At the DFT-PBE level, Ba1 Ge1 Ni2 Pb1 (space group I4mm) shows a calculated electronic band gap of 0.00 eV.

At the r²SCAN0 level, ordered MgS₀.₂₅Se₀.₂₅Te₀.₅ (space group P-42m) shows a calculated electronic band gap of 3.58 eV.

According to hybrid DFT (HSE06), Ba1 O6 Pb1 Sn2 (space group Amm2) has a calculated electronic band gap of 2.73 eV.

At the DFT-PBEsol level, Ag1 Fe2 Li1 O6 (space group R32) shows a calculated electronic band gap of 0.00 eV.

At the DFT (LDA) level, ordered Sn₀.₅Ge₀.₂₅Si₀.₂₅O₂ (space group Cmmm) shows a calculated electronic band gap of 1.37 eV.

In the lab, KBiS2 (R-3m) shows a band gap of 1.55 eV (powder, diffuse reflectance). According to HSEsol, potassium bismuth sulfide (KBiS₂) (space group R-3m) has a calculated electronic band gap of 2.00 eV.

According to WC, In1 N4 Sc2 Y1 (space group R-3m) (biaxially strained by +2% in the (10-10) plane, cell otherwise fixed) has a calculated electronic band gap of 0.58 eV.

According to revPBE+D3(BJ), monoclinic sodium carbonate (biaxially strained by +3.6% in the (100) plane, cell otherwise fixed) has a calculated electronic band gap of 4.08 eV.

According to LDA+U, Co1 O1 S1 Zn1 (space group P3m1) (biaxially strained by +2.4% in the (0001) plane) has a calculated electronic band gap of 0.51 eV.

When N2 S1 Zr2 (P63/mmc) is measured, the optical gap is 2.9 eV (film, nanostructure, 99 nm, ellipsometry). According to DFT (r2SCAN), N2 S1 Zr2 (space group P6₃/mmc) (at 1.5 GPa) has a calculated electronic band gap of 0.91 eV.

At the r²SCAN+D3(BJ) level, HfZrS4 (space group P-1) (C2/m order with 33% unlike pairs) shows a calculated electronic band gap of 1.22 eV.

According to hybrid DFT (HSE06), ordered Hf₀.₂₅Zr₀.₇₅O₂ (space group P-42m) has a calculated electronic band gap of 5.82 eV.

Experiment gives AlGaO3 (alloy, R-3c) a band gap of 6.45 eV (film, XPS energy-loss onset). At the DFT (r2SCAN) level, beta-AlGaO3 (space group C2/m) shows a calculated electronic band gap of 3.63 eV.

At the DFT-PBEsol level, RbFeF4 (space group P4/mmm) shows a calculated electronic band gap of 1.17 eV.

At the r²SCAN+D3(BJ) level, B1 In1 N2 (space group R3) (at 10 GPa) shows a calculated electronic band gap of 0.28 eV.

According to DFT (LDA), Fe2 Ni3 Pt3 (space group P-4m2) has a calculated electronic band gap of 0.00 eV.

According to DFT-PBEsol, As2 Au1 Ba1 In1 (space group P3m1) (uniaxial strain ∥ [0001]: +1.5%) has a calculated electronic band gap of 0.00 eV.

Experimentally, CsBr (Pm-3m) has a band gap of 7.3 eV (CsCl type, mostly low-temperature values). According to GW (G₀W₀@PBE), CsCl-type cesium bromide (space group Pm-3m) has a calculated electronic band gap of 6.58 eV.

At the GW (G₀W₀@PBE) level, Mg3 S2 Se1 (space group P3m1) shows a calculated electronic band gap of 4.50 eV.

At the DFT (r2SCAN) level, Ag5 Cu1 Sn6 (space group P-3m1) shows a calculated electronic band gap of 0.00 eV.

At the DFT-PBEsol level, Ag2 Bi1 Cu1 (space group Fm-3m) (at 8 GPa) shows a calculated electronic band gap of 0.00 eV.

When BeO (P63mc) is measured, the band gap is 10.59 eV (wurtzite). At the GW (G₀W₀@PBE) level, bromellite (beryllium oxide) shows a calculated electronic band gap of 10.38 eV.

At the hybrid DFT (HSE06) level, Ag1 Cr2 Cu1 S8 Ti2 (space group Imm2) shows a calculated electronic band gap of 0.42 eV.

At the HSE06@PBE level, ordered Hf₀.₅Zr₀.₅GeO₄ (space group I-4m2) shows a calculated electronic band gap of 6.20 eV.